Calculated properties

triclinic NiBiAsO5 in P-1, No. 2
functional: PBE+U
heat of formation: -1.7 eV atom⁻¹

HfW3N4 in Cmmm
functional: SevenNet-0 (machine-learned potential)
heat of formation: -0.4 eV atom⁻¹

hexagonal TaMoS2Se2 in P-6m2, No. 187
functional: DFT (LDA)
remark: doubtful: it includes the strain energy of another functional's geometry
heat of formation: -0.9 eV atom⁻¹

WMoIrAg in Pmm2
functional: LAK
remark: doubtful: it includes the strain energy of another functional's geometry
heat of formation: 0.3 eV atom⁻¹

tetragonal GeBiSbSe4 in I-4m2, No. 119
functional: DFT-PBE
remark: doubtful: it includes the strain energy of another functional's geometry
heat of formation: -0.2 eV atom⁻¹

trigonal In3PAsSb in P3m1, No. 156
functional: DFT (LDA)
heat of formation: -0.1 eV atom⁻¹

tetragonal Rb2Na2OBr2 in I4/mmm, No. 139
functional: DFT (LDA)
remark: doubtful: it includes the strain energy of another functional's geometry
heat of formation: -1.5 eV atom⁻¹

Mg6Zn2CN in P4/mmm
functional: PBE+D3
remark: doubtful: it includes the strain energy of another functional's geometry
heat of formation: -0.1 eV atom⁻¹

HgZn2S3 in P3m1
functional: SCAN
remark: doubtful: it includes the strain energy of another functional's geometry
heat of formation: -0.7 eV atom⁻¹

hexagonal Cs2Zn3N2S in P6/mmm, No. 191
functional: AM05
heat of formation: -0.1 eV atom⁻¹

monoclinic ordered PbS0.5Se0.5 in P2/m, No. 10
functional: DFT-PBE
remark: doubtful: it includes the strain energy of another functional's geometry
heat of formation: -0.5 eV atom⁻¹

TaNbW2 in P2/m
functional: AM05
remark: doubtful: it includes the strain energy of another functional's geometry
heat of formation: -0.1 eV atom⁻¹

orthorhombic ordered SnS1.5Se0.5 in Imm2, No. 44
functional: optB88-vdW
remark: doubtful: it includes the strain energy of another functional's geometry
heat of formation: -0.5 eV atom⁻¹

trigonal ordered In0.5Al0.5P0.5As0.5 in P3m1, No. 156
functional: PET-MAD-S 1.6 (machine-learned potential)
heat of formation: -0.5 eV atom⁻¹

tetragonal Bi2O2Se in I4/mmm, No. 139
functional: DFT-PBE
heat of formation: -1.0 eV atom⁻¹
measured: formation enthalpy = -438 kJ/mol (give or take 0.035, at 298 K, from decomposition pressures)

hexagonal Ho3Co11C4 in P6/mmm, No. 191
functional: DFT-PBE
heat of formation: -0.2 eV atom⁻¹

InSe in I4/mcm
functional: PET-OMAD-S (machine-learned potential)
heat of formation: -0.4 eV atom⁻¹
measured: InSe (rhombohedral, R3m): formation enthalpy = -118 kJ/mol (298 K)

trigonal NiInSn in P3m1, No. 156
functional: DFT (LDA)
heat of formation: 0.0 eV atom⁻¹

B2 RuAl in Pm-3m, No. 221
functional: DFT-PBEsol
remark: doubtful: it includes the strain energy of another functional's geometry
heat of formation: -0.6 eV atom⁻¹
measured: formation enthalpy = -120 kJ/mol

tetragonal Au4BN2Cl in P4/mmm, No. 123
functional: PET-OMat-S (machine-learned potential)
heat of formation: 0.5 eV atom⁻¹

Si2CGe in R3m
functional: PET-OMAD-S (machine-learned potential)
heat of formation: 0.3 eV atom⁻¹

monoclinic Sn2ZrGeS4Se4 in C2, No. 5
functional: PET-OMAD-S (machine-learned potential)
heat of formation: -0.5 eV atom⁻¹

Ca2TiVO6 in P4/mmm
functional: DFT (LDA)
remark: doubtful: it includes the strain energy of another functional's geometry
heat of formation: -3.5 eV atom⁻¹

tetragonal Co2NiCu in I4/mmm, No. 139
functional: PET-OMat-S (machine-learned potential)
heat of formation: 0.1 eV atom⁻¹